{"formula": "Mn2ZnGa", "sg": "P4/mmm", "xc": "PET-OMat-S (machine-learned potential)", "cell volume per atom [A^3/atom]": 13.5}
{"formula": "WPt2Co", "sg": "Cmcm, No. 63", "xc": "GGA-PBEsol", "mass per unit volume [g/cm^3]": 18.97, "average distance from each atom to its closest neighbor [Å]": 2.629, "a-axis length [Å]": 5.337, "b-axis length [Å]": 9.468, "lattice parameter c [Å]": 4.386, "average of the 12 shortest interatomic distances from the Pt site [Å]": 2.706}
{"formula": "AgGaS2", "sg": "P3m1, No. 156", "xc": "GGA-PBEsol", "cell volume per atom [A^3/atom]": 18.3, "expt.": "AgGaS2 (I-42d): volume = 21.15 Å³/atom (diffraction)"}
{"formula": "Ta3Cr2", "sg": "I4/mmm", "case": "+2.4% biaxial strain in the (001) plane", "xc": "r2SCAN meta-GGA", "lattice strain perpendicular to the (001) planes [%]": -2.094}
{"formula": "Sr4PbTe5", "sg": "I4/mmm, No. 139", "xc": "r2SCAN meta-GGA", "cell volume per atom [A^3/atom]": 37.3}
{"formula": "akimotoite (MgSiO3)", "case": "(11-20) biaxial strain, ε_∥ = +3%, ε_⊥ = 0", "xc": "TASK", "absorption edge at α = 10 μm⁻¹ [eV]": 8.927, "reflectivity at 589 nm [%]": 5.446, "refractive index at 589 nm": 1.609, "optical constant k at λ = 589 nm": 0.000, "refractive index at 193 nm": 1.716, "optical constant k at λ = 193 nm": 0.000, "expt.": "unstrained MgSiO3 (clinoenstatite): refractive index = 1.654 (at 589 nm, single listed index)"}
{"formula": "Tl4AsP3S8Se8", "sg": "C2, No. 5", "case": "at the lattice parameters of In4AsP3S8Se8", "xc": "HSE06 hybrid DFT", "calculated E_gap [eV]": 1.74}
{"formula": "Ba5Bi2OTe", "sg": "P4/mmm, No. 123", "xc": "LAK", "heat of formation [eV per atom]": -1.65}
{"formula": "VGe2", "sg": "P6222", "xc": "r2SCAN+rVV10", "electronic DOS in a window of about ±0.2 eV centered on the Fermi energy [states/eV per atom]": 0.592}
{"formula": "Ce2CN2O2", "sg": "P-3m1, No. 164", "xc": "r2SCAN meta-GGA", "cell volume per atom [A^3/atom]": 16.0}
{"formula": "Fe6NO", "sg": "R-3, No. 148", "xc": "GGA-PBEsol", "magnetic moment per atom [μB/atom]": 1.45}
{"formula": "Al10N8AsP", "sg": "C222, No. 21", "xc": "r2SCAN meta-GGA", "electronic DOS in a window of about ±0.4 eV centered on the Fermi energy [states/eV per atom]": 0.076}